Compound  Symmetry  System  Theory  Remark  Result  expt.
C6H6O4  P21  at 1 GPa  HSE06+D3  -  cell volume per atom 8.9 Å³ per atom  C6H6O4 (P21) at ambient pressure: volume = 9.73 Å³/atom (173 K, diffraction)
orthorhombic MgCd3Se3Te  Amm2  -  r2SCAN-L  -  hole effective mass (harmonic mean over directions) 0.298 m0  -
tetragonal K2CAs2  I4/mmm  -  r2SCAN  -  formation energy per atom -0.01 eV/atom  -
Cu3VS3Te  R3m  -  SevenNet-l3i5 (machine-learned potential)  -  formation energy per atom -0.52 eV/atom  -
orthorhombic Hf2NbGa  Cmcm  -  PET-OMat-S (machine-learned potential)  -  cell volume per atom 19.2 Å³ per atom  -
δ-WN  -  -  rev-vdW-DF2  -  density of states within about 0.2 eV of the Fermi energy 0.515 states/eV per atom; average Fermi velocity 7.046 10⁵ m/s  -
Au2ZnSnS4  I-42m  on the lattice of Ag2ZnSnS4  HSE06  -  computed Eg (direct) 0.337 eV  -
W2Nb3Ni  Pmmm  -  r2SCAN-L  -  density of states within about 0.2 eV of the Fermi energy 0.876 states/eV per atom  -
trigonal MoSi7C8  P3m1  -  PBEsol  -  density of states within about 0.4 eV of the Fermi energy 0.120 states/eV per atom  -
tetragonal NpAsTe  P4/nmm  ε_[001] = +1%, uniaxial  HSE06  -  density of states within about 0.2 eV of the Fermi energy 0.645 states/eV per atom; spin polarization near EF 78.48 %; largest single-site spin moment (m_max) 3.340 Bohr magnetons  -
cubic NiNb  Pm-3m  -  LDA  without LO-TO splitting  highest phonon wavenumber at q = 0 (without LO–TO splitting) 130 cm⁻¹  -
Ti4PdCu  P4/mmm  -  vdW-DF2  -  density of states within about 0.2 eV of the Fermi energy 0.591 states/eV per atom  -
MgIn2HfO6  R-3  -1.5% uniaxial strain along [1-100]  PET-MAD-S 1.6 (machine-learned potential)  -  strain energy 1.907 meV/atom; σ (uniaxial, tension positive) -3.256 GPa  -
rhombohedral Mg2Fe3Ga  R-3m  -  PBEsol+DMFT  -  long-time d-shell moment in the paramagnet (maximum over sites) 1.799 Bohr magnetons; largest instantaneous d-shell magnetic moment 2.322 Bohr magnetons; mass enhancement m*/m 4.644  -
SrZrN2  I-42d  at 1.5 GPa  r2SCAN  -  computed Eg 2.68 eV  -
cubic Ti3Cr5  Im-3m  -  PBEsol  doubtful  volumetric mass density 6.541 g/cm^3; average distance from each atom to its closest neighbor 2.553 Å; a 5.896 Å; mean Ti-site bond distance (CN = 8) 2.553 Å  -